We ran DFT (r2SCAN) on LuLiF<sub>4</sub> (Pbcn, #60) and found that its net magnetic moment μ is 0.0 μB per atom.

When Mg<sub>2</sub>AsN<sub>3</sub> (Cmc2<sub>1</sub>, #36) is calculated with DFT (r2SCAN), the modulus of rigidity is 77 GPa and the Young's modulus E is 196 GPa.

We ran DFT (r2SCAN) on Mn<sub>2</sub>BPN<sub>4</sub> (I-4, #82) and found that its mean atomic volume is 9 A^3/atom.

When CuB6Se2 (C2/c) is calculated with DFT (r2SCAN), the mean atomic volume is 13 A^3/atom.

When FeB-type ZrGe is calculated with DFT (r2SCAN), the ρ<sub>calc</sub> is 7.23 g cm⁻³, the E<sub>hull</sub> (compound itself excluded from the hull) is -27 meV per atom, the atomization energy per atom is 5.65 eV per atom and the Fermi-level density of states is 0.17 per eV per atom.

When SnSrN<sub>2</sub> (R-3m, #166) is calculated with r²SCAN+rVV10, the modulus of rigidity is 83 GPa and the Young's modulus E is 209 GPa.

We ran Boltzmann equation in r²SCAN on Bi<sub>3</sub>LaGe<sub>3</sub>Se<sub>9</sub>S<sub>3</sub> (R3c, #161) and found that its wave-like tunneling fraction of the lattice thermal conductivity at 300 K calculated with r2SCAN is 41 %, its ratio of maximum to minimum directional lattice thermal conductivity at 300 K from the Boltzmann transport equation with the r2SCAN functional is 1.01, its lattice thermal conductivity along the least conductive direction at 300 K (BTE, r2SCAN) is 0.39 W m-1 K-1, its mean fractional phonon linewidth ⟨Γ/ω⟩ at T = 300 K from r²SCAN is 3.7 % and its average κ<sub>L</sub> at 300 K (BTE, r2SCAN) is 0.39 W m-1 K-1.

We ran DFT (r2SCAN) on W<sub>2</sub>Ti (I4/mmm, #139) and found that its formation enthalpy is 0.0 eV per atom.

When the (010) surface plane of GaTlSi<sub>2</sub>O<sub>6</sub> (P1, #1) is calculated with DFT (r2SCAN), the surface energy γ is 1.2 J/m^2.

We ran phonons alone in r²SCAN, at 300 K on fully lithiated graphite (LiC<sub>6</sub>) and found that its mean free path of conduction electrons at 300 K with the r2SCAN meta-GGA is 40.3 nm.

We ran DFT (r2SCAN) on BaInP (Pnma) and found that its ρ<sub>calc</sub> is 5.16 g cm⁻³, its E<sub>hull</sub> (compound itself excluded from the hull) is 133 meV per atom and its atomization energy per atom is 3.44 eV per atom.

We ran DFT (r2SCAN) on the (102) surface plane of Y<sub>2</sub>Si<sub>3</sub>O<sub>3</sub>N<sub>4</sub> (P-42<sub>1</sub>m, #113) and found that its surface energy γ is 1.8 J/m^2.

We ran r²SCAN+rVV10 on AuAgCs<sub>2</sub> (Fm-3m, #225) and found that its formation enthalpy is -0.1 eV per atom.

When WSi (P-6m2) is calculated with DFT (r2SCAN), the width of the energy window where the principal components of Re ε differ in sign is 0.00 eV, the chroma is 3, the lightness L* is 67, the a* (redness/greenness) is 3, the colour coordinate b* is 0.0 and the smallest principal plasma frequency ħω_p is 3.58 eV.

We ran Boltzmann transport at a constant relaxation time (r²SCAN's bands fitted to HSE06's, with spin-orbit coupling) on Cd<sub>2</sub>ScLaLi<sub>2</sub>Sb<sub>4</sub> (P-3m1, #164) (temperature: 300, bands: hse06, doping: 20) and found that its Seebeck coefficient at 300 K and a hole concentration of 10²⁰ cm⁻³ in the constant relaxation time approximation is 61 μV/K, its conductivity effective mass at a hole concentration of 10²⁰ cm⁻³ and 300 K is 0.42 m_0, its p-type N<sub>v</sub>*K* at 300 K and a carrier density of 10²⁰ cm⁻³ is 1.1, its peak thermoelectric power factor (PF) for holes at 300 K with a constant relaxation time of 10 fs is 1.7 μW/(cm K²), its p-type PF_max (best axis, 300 K, τ = 10 fs) is 2.9 μW/(cm K²) and its best-to-worst-axis S²σ ratio at 300 K, at the hole concentration that maximizes the best-axis S²σ is 1.3.

We ran r²SCAN+U on Sr2V3O9 (Cc) and found that its mean atomic volume is 13 A^3/atom.

We ran DFT (PBEsol) on ScCuAl4 (P4/mmm) and found that its electron-phonon resistivity at 300 K along the direction of highest conductivity is 8.42 uOhm cm, its electrical resistivity anisotropy ratio (max/min) is 2.70, its resistivity due to phonon scattering at 77 K, calculated with Ziman's formula is 1.19 uOhm cm, its temperature coefficient of the phonon-limited resistivity at 300 K is 0.391 % per K, its Drude relaxation time at 300 K is 20.1 fs and its PBEsol plasma energy is 4.77 eV.

When Cs2SnBr2Cl4 (I4/mmm) (temperature: 300) is calculated with DFT (r2SCAN), the phonon thermal conductivity κ<sub>ph</sub> in the direction where it is highest, from the Boltzmann equation with r2SCAN at 300 K is 0.41 W m-1 K-1, the r2SCAN-BTE orientationally averaged lattice thermal conductivity at 300 K in the isotopically pure limit is 0.39 W m-1 K-1, the relative weight of four-phonon processes in the scattering of heat-conducting phonons at 300 K (r2SCAN Boltzmann transport) is 28.5 %, the phonon mean free path at which the normalized cumulative κ<sub>L</sub> reaches 0.5 (BTE with r2SCAN, T = 300 K) is 6.3 nm, the BTE-calculated LTC along the a axis at 300 K using r2SCAN is 0.41 W m-1 K-1 and the r2SCAN lattice thermal conductivity κ<sub>L</sub> in the b direction at 300 K from the phonon Boltzmann equation is 0.41 W m-1 K-1.

When the (11-1) surface plane of ordered Cs<sub>2</sub>Te<sub>1.5</sub>S<sub>1.5</sub> (P2<sub>1</sub>, #4) is calculated with r²SCAN+rVV10, the surface energy γ is 0.3 J/m^2.

We ran DFT (r2SCAN) on Rb2Sn2O3 (Pmmn) and found that its mean atomic volume is 23 A^3/atom. Experiment gives Rb2Sn2O3 (R-3m) a volume of 23.07 Å³/atom (diffraction).

We ran DFT (r2SCAN) on Ac2OTe4 (Amm2) and found that its difference in %R between polarizations (λ = 633 nm) is 64 points.

We ran DFT (r2SCAN) on the (10-12) surface of Sc3ZrTc8 (P3m1) and found that its surface energy γ is 2.5 J/m^2.

When La<sub>2</sub>PbO<sub>5</sub> (Pnma, #62) is calculated with DFT (r2SCAN), the formation enthalpy is -2.7 eV per atom.

We ran DFT (r2SCAN) on the (121) surface plane of Al<sub>2</sub>H<sub>3</sub>F<sub>3</sub> (P1, #1) and found that its surface energy γ is 0.8 J/m^2.

We ran DFT (r2SCAN) on ZrSc<sub>5</sub>N<sub>6</sub> (C2/m, #12) and found that its ρ<sub>ph</sub>(300 K) along the best-conducting direction (r2SCAN) is 11.17 uOhm cm, its resistivity anisotropy ρ<sub>max</sub>/ρ<sub>min</sub> (r2SCAN) is 1.05, its phonon-limited resistivity at 77 K from the Ziman formula (r2SCAN) is 0.31 uOhm cm, its temperature coefficient of the phonon-limited resistivity at 300 K is 0.546 % per K, its Drude relaxation time at 300 K (r2SCAN) is 23.0 fs and its ħω_p (r²SCAN) is 4.31 eV.

We ran Boltzmann equation in the hybrid HSE06 on La<sub>4</sub>BaSi<sub>3</sub>O<sub>13</sub> (P2<sub>1</sub>/m, #11) and found that its relative weight of the Wigner coherence term in κ<sub>lat</sub> at 300 K (BTE with the HSE06 hybrid functional) is 32.83 %, its max/min LTC anisotropy at 300 K (DFT-HSE06 + BTE) is 1.17, its LTC in the most thermally resistive direction at 300 K from the phonon Boltzmann equation at the HSE06 level is 1.37 W m-1 K-1, its mean fractional phonon linewidth ⟨Γ/ω⟩ at T = 300 K from HSE06 is 4.6 % and its average lattice thermal conductivity at 300 K from the Boltzmann transport equation (HSE06) is 1.51 W m-1 K-1.

We ran hybrid DFT (HSE06) on post-perovskite PtCaO<sub>3</sub> and found that its calculated energy gap is 3.2 eV.

When ScLaO<sub>3</sub> (I4/mcm, #140) is calculated with DFT (r2SCAN) (remark: without LO-TO splitting), the top zone-centre optical mode is 743 cm-1.

We ran r²SCAN+rVV10 on Bi<sub>2</sub>SnSb<sub>2</sub> (P-3m1, #164) (without spin polarization) and found that its ρ<sub>calc</sub> is 8.08 g cm⁻³, its atomization energy per atom is 2.83 eV per atom and its Fermi-level density of states is 0.155 per eV per atom.

When BaSr2Be4Si4B4O21 (Pmn21) is calculated with DFT (r2SCAN), the bulk elastic modulus is 73 GPa.

We ran DFT (r2SCAN) on the (21-30) surface plane of NiAs-type IrSb and found that its vacuum work function is 4.9 eV.

We ran r²SCAN+rVV10 on MgLiNaSiS<sub>4</sub> (Pc, #7) and found that its mean atomic volume is 21 A^3/atom.